Calculated properties

Compound; Space group; expt.; Functional; Remark; Volume [Å³/atom]
hexagonal Pt2B; P63/mmc; -; BLYP; -; 14
C54 TiSi2; Fddd; volume 14.14 Å³/atom (diffraction); DFT (r2SCAN); -; 14
chalcopyrite LiGaTe2; -; -; PBE0; -; 30
vacancy-ordered double perovskite Rb2TeBr6; Fm-3m; -; hybrid DFT (HSE06); -; 37
tetragonal PbTiO3; -; volume 12.62 Å³/atom (298 K, diffraction); vdW-DF3-opt2; -; 13
delta-CsPbI3; Pnma; volume 44.39 Å³/atom (293 K, diffraction); revPBE+D3; -; 45
NaV2O4; C2/c; volume 11.58 Å³/atom (293 K, diffraction); vdW-DF3-opt2; -; 11
cubic Ta; Im-3m; volume 18.06 Å³/atom (diffraction); DFT (LDA); -; 17
clinopyroxene LiCrGe2O6; P21/c; volume 10.79 Å³/atom (295 K, diffraction); r2SCAN0; -; 11
UO; Fm-3m; volume 14.89 Å³/atom (diffraction); BLYP; -; 15
spinel FeCr2S4; -; volume 17.85 Å³/atom (diffraction); revPBE; -; 18
tolbachite (CuCl2); -; volume 21.92 Å³/atom (diffraction); BLYP; it relaxed far from the starting structure; 95
B2 ScAl; Pm-3m; -; revPBE; -; 20
orthorhombic NdFeO3; -; volume 11.82 Å³/atom (293 K, diffraction); rev-vdW-DF2; -; 12
FeB-type ThSi; -; volume 24.08 Å³/atom (diffraction); revTPSS; -; 24
monoclinic YCd4O(BO3)3; Cm; volume 11.94 Å³/atom (293 K, diffraction); PBE+D3; -; 12
tetragonal MnSn2; I4/mcm; volume 20.13 Å³/atom (diffraction); hybrid DFT (HSE06); -; 22
orthorhombic ZnSeO3; Pbca; volume 13.40 Å³/atom (diffraction); optB86b-vdW; -; 13
monoclinic PbCu2O2; C2/c; volume 15.08 Å³/atom (diffraction); B3LYP; -; 17
rhombohedral K2Mg(CO3)2; R-3m; -; r2SCANh; -; 12
C11b Hf2Cu; -; volume 18.64 Å³/atom (diffraction); rVV10; -; 19
orthorhombic Ba2YInTe5; Cmc21; volume 35.49 Å³/atom (153 K, diffraction); SCAN; -; 37
defect chalcopyrite ZnGa2Se4; -; -; DFT (r2SCAN); -; 24
hexagonal YAlO3; P63/mmc; volume 12.34 Å³/atom (diffraction); DFT-PBEsol; -; 12
rhombohedral AgTaO3; R3c; volume 12.10 Å³/atom (diffraction); r2SCAN0; -; 12
t-Na3SbS4; -; volume 23.39 Å³/atom (diffraction); LAK; -; 24
tetragonal LaAuSb2; P4/nmm; volume 25.66 Å³/atom (diffraction); optB88-vdW; -; 27
tetragonal RbH2PO4; -; RbH2PO4 (Fdd2): volume 13.04 Å³/atom (diffraction); LAK; -; 13
orthorhombic K2CrO4; Pnma; volume 16.84 Å³/atom (diffraction); DFT (r2SCAN); -; 17
Heusler Rh2CuSn; -; volume 14.51 Å³/atom (diffraction); r2SCAN+D3; -; 14
K4Ge(P2S6)2; C2/c; volume 25.91 Å³/atom (293 K, diffraction); DFT-PBEsol; -; 26
trigonal SrMn2As2; P-3m1; -; HSEsol; -; 23